Simulation summary

Fe₂Mo₃O₈ (space group P6₃mc, No. 186) / AM05 / computed bandgap energy: 0.00 eV [measured: band gap = 1.0 eV (polar hexagonal A2Mo3O8 (kamiokite type), single crystal, optical transmittance)]
La₂O₂Te (space group I4/mmm, No. 139), r²SCAN-relaxed geometry / G0W0 from r2SCAN, plus r2SCAN's shift by spin-orbit coupling / computed bandgap energy: 3.18 eV
EuCdGeSe₄ (space group Ama2, No. 40) / HSEsol / computed bandgap energy: 1.64 eV [measured: band gap = 2.25 eV (orthorhombic)]
NaCaB5O6(OH)6·5H2O (space group P-1) / PBE0 / computed bandgap energy: 7.72 eV
Na₂In₂GeSe₆ (space group Cc, No. 9) / hybrid DFT (HSE06) / computed bandgap energy: 2.49 eV [measured: band gap = 2.47 eV (powder, UV-vis-NIR diffuse reflectance)]
chalcopyrite LiInTe₂, structure from r2SCAN with the rVV10 vdW correction / HSE06 with spin-orbit coupling / computed bandgap energy: 2.02 eV [measured: band gap = 1.46 eV (chalcopyrite)]
Cu₁₂Sb₄S₁₃ (space group I4̄3m, No. 217) / HSEsol / computed bandgap energy: 0.00 eV
orthorhombic CaCl₂ (space group Pnnm, No. 58) / r2SCAN+rVV10 / computed bandgap energy: 6.03 eV [measured: band gap = 10.5 eV (single crystal, XPS and quantum yield)]
alpha-SnSe (space group Pnma, No. 62), structure from r2SCAN with the rVV10 vdW correction / HSE06 with spin-orbit coupling / computed bandgap energy: 1.01 eV [measured: band gap = 0.99 eV (orthorhombic (GeS-type, Pnma), single crystal, 20 K, x-polarised optical absorption)]
wurtz-kesterite Li₂ZnSnSe₄ / optB86b-vdW / computed bandgap energy: 1.49 eV [measured: band gap = 2.0 eV (powder, diffuse reflectance)]
half-Heusler HfCoSb / B3LYP / computed bandgap energy: 1.88 eV
hübnerite (MnWO₄) / DFT-PBE / computed bandgap energy: 1.36 eV
Cs₂MgGe₃Se₈ (space group P2₁2₁2₁, No. 19), structure from r2SCAN with the rVV10 vdW correction / G0W0 from r2SCAN / computed bandgap energy: 3.07 eV [measured: band gap = 2.04 eV (orthorhombic)]
VCl₃ (space group R3̄, No. 148) / DFT (r2SCAN) / computed bandgap energy: 0.65 eV [measured: VCl3 (R-3): band gap = 2.08 eV (film, 1 layer, 4.3 K, scanning tunnelling spectroscopy)]
AgGaTe₂ (space group I4̄2d, No. 122), structure from r2SCAN with the rVV10 vdW correction / HSE06, changed by as much as spin-orbit coupling changes the semilocal one / computed bandgap energy: 1.07 eV [measured: band gap = 1.32 eV (chalcopyrite, direct)]
CsSmGeSe₄ (space group P2₁2₁2₁, No. 19), structure from r2SCAN with the rVV10 vdW correction / B3LYP (remark: 4f levels left out) / computed bandgap energy: 2.94 eV [measured: band gap = 2.2 eV (orthorhombic)]